First-principles data

| Compound | Symmetry | System | Theory | Remark | Result | measured |
|---|---|---|---|---|---|---|
| manganese aluminium boride MAB phase | - | - | HISS | doubtful | volume 8.9 Å³ per atom | volume 9.35 Å³/atom (diffraction) |
| AlCuFeRu | No. 216 | - | RPA@PBEsol | doubtful: it includes the strain energy of another functional's geometry | energy of formation -0.09 eV per atom | - |
| AgPt3Zn2 | No. 123 | - | DFT-PBEsol | without LO-TO splitting | top optical phonon 222 cm⁻¹ | - |
| UV2 | Fd-3m | +4.5% uniaxial strain along [001], other dimensions held | PBEsol+SOC | - | density of states within about 0.2 eV of the Fermi level 2.032 states/eV per atom; energy relative to the unstrained cell 22.58 meV/atom; uniaxial stress, positive in tension 9.547 GPa | - |
| AgC5N6H3 | No. 14 | - | MS0 | - | volume 11.2 Å³ per atom | volume 10.72 Å³/atom (273 K, diffraction) |
| NiTiO3 | R32 | -4.5% biaxial strain in the (0001) plane | rigid-ion Morse (force field) | not the ground state | volume 9.6 Å³ per atom | unstrained NiTiO3 (R-3): volume 10.11 Å³/atom (diffraction) |
| Mg2Mo4NiRh5 | No. 139 | (001) plane strained biaxially by -2% | DFT-r2SCAN | doubtful | energy relative to the unstrained cell 13.76 meV/atom | - |
| Ag2CoS4Sn | No. 82 | (001) plane strained biaxially by -1% | HSEsol | - | calculated band gap 1.81 eV | - |